Computed values

Within PET-OMat-S+D3(BJ) (machine-learned potential), ScSb₃SeTe₅ (space group #6) is found to have an isotropic shear modulus μ (Hill approximation) of 18.63 GPa, a Young's modulus (Voigt–Reuss–Hill average) of 47.28 GPa and a Poisson's ratio (Voigt–Reuss–Hill average) of 0.269.
HoCo3B2 (space group P6/mmm) was studied in PBEsol (remark: doubtful: the cells may be in different spin or electronic states, so their differences needn't come from the stated change), where its total magnetic moment per atom equals 0.7 μ_B/atom. Experiment gives it a saturation moment per atom of 1.627 μB (magnetization at 4.2 K up to 7 T).